C8H22I6N2 (P-1): calculated and measured properties

Volume: calculated: r2SCAN+rVV10 13.4 Å³/atom | expt.: 13.78 Å³/atom (100 K, diffraction)